Simulation summary

Crystal, Symmetry, Case, experimental value, Theory, Remark, Result
CsSnSb, P3m1, -, -, LDA, -, calculated band gap 0.39 eV
NiNaO2, P2_1/c, +3% shear strain between [100] and [010], "unstrained NiNaO2 (monoclinic Jahn-Teller distorted layered structure, C2/m): ordered moment = 1 μB (powder, for Ni, neutron diffraction)", r2SCAN+rVV10, -, largest spin moment on one atom 0.864 μB; energy relative to the unstrained cell 1.785 meV/atom; shear stress 1.966 GPa
Zn2AsN3, Cmc2_1, -, -, r2SCAN, -, mean electron effective mass 0.20 m_e
MgB2SeS3, Cm, -, -, PET-OMat-S+D3(BJ) (machine-learned potential), without LO-TO splitting, highest zone-center phonon frequency 769 cm-1
ScIr2Ga4, R-3m, -, -, HSE06, -, formation energy -0.75 eV/atom
AlInZn3Se5S, R3, -, -, r2SCAN, -, formation energy -0.86 eV/atom
AlGaB2N4, Amm2, -, -, HSE06, -, calculated band gap 4.43 eV
BiAlBa2O6, Fm-3m, -, -, WC, -, formation energy -2.30 eV/atom
Ba2PBr, R-3m, on the lattice of Ba2PCl, -, PET-OMat-S (machine-learned potential), -, lowest optical phonon at the zone centre (negative if imaginary) 72.69 cm⁻¹
Nb2SrBa3O9, P-3m1, +1.2% biaxial strain in the (0001) plane, -, PBEsol, without LO-TO splitting, highest zone-center phonon frequency 814 cm-1
SnGaMn, I4mm, +0.5% biaxial strain in the (001) plane, -, r2SCAN, -, net magnetic moment 0.00 μB/atom
Ga3Pt2PdZr3Li3, Imm2, -, -, PET-OMat-S+D3(BJ) (machine-learned potential), -, transverse speed of sound in a polycrystal 2.721 km/s; elastic Debye temperature 363.7 K
NiTa, P4/nmm, -, -, PBEsol, without LO-TO splitting, highest zone-center phonon frequency 226 cm-1
Ba3B2Hf3O12, P-62m, -, -, r2SCAN+D3(BJ)-ATM, -, lowest optical phonon at the zone centre (negative if imaginary) 59.38 cm⁻¹; mean electronic relative permittivity 3.654; long-wavelength refractive index (mean over directions) 1.912; birefringence (extraordinary less ordinary index) 0.043
AlMn, Pm-3m, -1.6% biaxial strain in the (110) plane, -, HSE06, -, net magnetic moment 1.84 μB/atom
PdRb2Br4, I4/mmm, -, -, DSH, -, calculated band gap 4.79 eV
B2AsSb, R3m, -, -, HSE12s, -, calculated band gap 1.19 eV
KTiO3, C2/m, on the lattice of KHfO3, -, HSE06, -, calculated smallest direct gap 3.175 eV
Ca4TeSF4, C2/m, -, -, SevenNet-0 (machine-learned potential), -, volume 19.7 Å³/atom
SrGe4O9, C2, -, -, r2SCAN, -, formation energy -2.08 eV/atom
Fe2LaC2, I4/mmm, -, -, MACE-MPA-0 (machine-learned potential), without LO-TO splitting, highest zone-center phonon frequency 555 cm-1
Sn2TiO4, P-3m1, -, "Sn2TiO4 (P42/mbc): optical gap = 1.5 eV (roughly, the onset of the photovoltage, at an unstated temperature, by surface photovoltage spectroscopy, on a powder)", r2SCAN, -, calculated smallest direct gap 2.285 eV
B1 YN, -, +0.5% biaxial strain in the (001) plane, -, r2SCAN, without LO-TO splitting, highest zone-center phonon frequency 216 cm-1
VTa2CN2, Cm, -, -, r2SCAN, -, "density of states within about 0.2 eV of the Fermi level 0.539 states/eV per atom; resistivity times mean free path, ρλ (mean over directions) 12.62 10⁻¹⁶ Ω m²"